First-principles data

MACE-MPA-0 (machine-learned potential) predicts that SnGe2O6 (space group C222) (remark: without LO-TO splitting) has a highest-frequency Γ mode without LO–TO splitting of 906 cm^-1.

vdW-DF predicts that AgO4I (space group I-42m) ((001) in-plane biaxial strain of +2%, no out-of-plane cell relaxation) (remark: without LO-TO splitting) has a highest-frequency Γ mode without LO–TO splitting of 647 cm^-1.

vdW-DF-cx predicts that rutile germanium dioxide (space group P42/mnm) (at p = 9 GPa) (remark: without LO-TO splitting) has a highest-frequency Γ mode without LO–TO splitting of 856 cm^-1. As measured, GeO2 (rutile, P42/mnm) at ambient pressure has a highest zone-centre phonon of 870 cm⁻¹ (single crystal, B2g, Raman).

Stillinger-Weber (force field) predicts that ZnHgSeTe (space group R3m) (-1% [0001] uniaxial strain) (remark: without LO-TO splitting) has a highest-frequency Γ mode without LO–TO splitting of 292 cm^-1.

GFN1-xTB (tight binding) gives Ge2SiC (space group P-6m2) (remark: without LO-TO splitting) a highest-frequency Γ mode without LO–TO splitting of 551 cm^-1.

PET-MAD-S 1.6+D3(BJ) (machine-learned potential) predicts that rhombohedral aluminum carbide (under biaxial strain of +4.5% in the (0001) plane) (remark: without LO-TO splitting) has a highest-frequency Γ mode without LO–TO splitting of 886 cm^-1. When Al4C3 (R-3m) is measured, the highest zone-centre phonon is 864 cm⁻¹ (the highest of six Raman-active modes, at room temperature, by Raman spectroscopy, on a powder).

PET-OMat-S (machine-learned potential) gives Mo5W3N8 (space group Cm) (remark: without LO-TO splitting) a highest-frequency Γ mode without LO–TO splitting of 597 cm^-1.

PBEsol predicts that rhombohedral barium titanate ((0001) in-plane biaxial strain of +4.5%, no out-of-plane cell relaxation) (remark: without LO-TO splitting) has a highest-frequency Γ mode without LO–TO splitting of 532 cm^-1. When unstrained BaTiO3 (R3m) is measured, the highest zone-centre phonon is 522 cm⁻¹ (single crystal, Raman scattering).